Simulation summary

Formula, Space group, System, experiment, Theory, Result
Au5Mg3, Cmmm, -, -, r2SCAN meta-GGA, density 12.61 g/cm³; energy above competing phases 11 meV/atom; cohesive energy 3.28 eV/atom; states at Fermi level 0.27 per eV per atom
Co3PaB2, P6/mmm, -, -, r2SCAN meta-GGA, largest atomic moment 0.45 μB; magnetisation 0.13 T; size of the spin polarisation at Fermi level 29 %; lead of parallel spins over the best other order 11.1 meV per magnetic atom
Bi2Pb3Si3O12, P21, -, -, r2SCAN meta-GGA, formation energy -2.1 eV per atom
Mo3MgS4, P-1, -, -, r2SCAN meta-GGA, density 5.16 g/cm³; energy above competing phases -16 meV/atom; cohesive energy 4.79 eV/atom
ZrNaRbF6, F-43m, -, -, r²SCAN0, computed band gap 10.7 eV
sodium trichloromercurate (NaHgCl3), Pnma, -, -, r²SCAN+rVV10, net magnetic moment 0.0 μB per atom
ZrSiS4, I-42m, -, -, optB86b-vdW, net magnetic moment 0.0 μB per atom
Mn2SnO6, P42/mnm, -, -, r²SCAN+rVV10, formation energy -2.0 eV per atom
TlTbTe4, P4/nbm, -, -, r2SCAN meta-GGA, volume 34 Å³ per atom
Li2SrGeO4, I-42m, -, -, an optimally tuned hybrid with spin-orbit coupling, computed band gap 7.4 eV
cadmium sulphate (CdSO4), Cmcm, -, -, r2SCAN meta-GGA, shear modulus 30 GPa; Young's modulus 82 GPa
BiCuCs2, Cmcm, -, -, HSE06 hybrid DFT, computed band gap 1.5 eV
FeCoBi2O6, P2/c, -, -, r²SCAN+U, net magnetic moment 0.0 μB per atom
Na5Cu2Cl8, Immm, -, -, r²SCAN+rVV10, computed least direct gap 0.59 eV
rhodium diarsenide (RhAs2), Pa-3, -, -, DFT (PBE), formation energy -0.4 eV per atom
potassium permanganate (KMnO4), I41/a, -, -, r2SCAN meta-GGA, electronic permittivity by r2SCAN 2.84
Sn6V6Y, P6/mmm, -, -, r²SCAN+rVV10, density 7.75 g/cm³; energy above competing phases -2 meV/atom; cohesive energy 4.51 eV/atom; states at Fermi level 0.31 per eV per atom
AuCeGe, P63mc, -, volume = 22.79 Å³/atom (diffraction), r2SCAN meta-GGA, volume 23 Å³ per atom
Al2MnMgO6, R3, -, -, r2SCAN meta-GGA, largest atomic moment 2.49 μB; magnetisation 0.39 T; lead of parallel spins over the best other order 2 meV per magnetic atom
Bi2Ca2Ra, P-3m1, -, -, HSE06 with spin-orbit coupling, computed band gap 1.1 eV
Cu5Cs10O8, I4/m, -, -, r2SCAN meta-GGA, formation energy -1.0 eV per atom
CsAlGeO4, P31c, -, -, DFT (PBE), density 4.00 g/cm³; energy above competing phases -36 meV/atom; cohesive energy 5.14 eV/atom
Pb3CaSr5, P4/nmm, -, -, r2SCAN meta-GGA, net magnetic moment 0.0 μB per atom
MnCoNa2O4, P2/m, -, -, r2SCAN meta-GGA, spin polarisation of a current along its best direction 0.0 %; largest altermagnetic splitting 0.00 eV; mean altermagnetic splitting 0.000 eV
KC2N3, R3, -, -, r2SCAN meta-GGA, bulk modulus 60 GPa
HgPd5P, P4/mmm, -, -, r2SCAN meta-GGA, formation energy -0.4 eV per atom
barium vanadium sulfide (BaVS3), C2/c, -, -, r2SCAN meta-GGA, formation energy -1.5 eV per atom
LaRh2As2, P4/nmm, no spin, -, r2SCAN meta-GGA, shear modulus 50 GPa; Young's modulus 135 GPa
ZrZn2Sr2N4, R-3m, -, -, r2SCAN meta-GGA, computed band gap 1.1 eV
NiCl2, Pnnm, -, "NiCl2 (CdCl2 type, R-3m): ordered moment = 2.11 μB (for Ni)", r²SCAN+U+rVV10, largest atomic moment 1.66 μB; magnetisation 0.00 T; lead of parallel spins over the best other order -42 meV per magnetic atom
Te2Cl, C2/m, -, -, HSEsol, volume 32 Å³ per atom
La2GeBr2, R-3m, -, -, rev-vdW-DF2, density 5.11 g/cm³; energy above competing phases -1 meV/atom